CuInTe2 (copper indium telluride) in I-42d / HSE / volume: 30.6 Å³ per atom [lab value: volume 29.33 Å³/atom (diffraction)]